HSE06 gives BiCa3I3 (space group Pm-3m, No. 221) a theoretical min. direct gap of 1.99 eV.

HSE06 gives CsLaF4 (space group P4/mmm) a theoretical min. direct gap of 8.22 eV.

r2SCAN predicts that ZnSbF7 (space group Imma) has a theoretical min. direct gap of 4.06 eV.

HSE06 gives PtCs2H4 (space group I4/mmm, No. 139) a theoretical min. direct gap of 3.73 eV.

As measured, CdLi2SiS4 (Pmn21) has a band gap of 3.76 eV (orthorhombic) and a density of 2.88 g/cm³ (orthorhombic, X-ray density). HSE06 gives wurtz-stannite CdLi2SiS4 a theoretical min. direct gap of 3.87 eV, a density ρ of 2.83 g cm⁻³ and an energy above the lowest-energy combination of other phases of -30 meV/atom.

HSE06 gives SnTiS3 (space group Pnma, No. 62) a theoretical min. direct gap of 0.92 eV.

HSEsol gives SnMg4BaSb2 (space group P4/mmm, No. 123) a theoretical min. direct gap of 0.68 eV, a density ρ of 4.37 g cm⁻³ and an energy above the lowest-energy combination of other phases of 36 meV/atom.

r²SCAN+rVV10 predicts that RuCa2O3I (space group Cmcm, No. 63) has a theoretical min. direct gap of 0.54 eV.

HSE06 predicts that Bi2ThO3F4 (space group P63/mmc) has a theoretical min. direct gap of 4.59 eV.

r2SCAN gives CrZnF6 (space group R-3, No. 148) a theoretical min. direct gap of 0.73 eV.

HSE06 predicts that Pt2HgI6 (space group P-1, No. 2) has a theoretical min. direct gap of 1.63 eV.

HSE06 predicts that NaSbTeO6 (space group P2_1, No. 4) has a theoretical min. direct gap of 2.76 eV.

HSE06 gives ZrSe2S (space group P2_1/m, No. 11) a theoretical min. direct gap of 1.41 eV.

Measurements on WSeS (alloy, P63/mmc) find an optical gap of 1.77 eV (1 layer, micro-photoluminescence peak). HSE06 gives 2H-tungsten sulfoselenide a theoretical min. direct gap of 2.09 eV.

HSE06 gives TlLiF4 (space group P3, No. 143) a theoretical min. direct gap of 4.24 eV.

HSE06 gives tellurium trioxide (TeO3) (space group Cmcm, No. 63) a theoretical min. direct gap of 3.16 eV.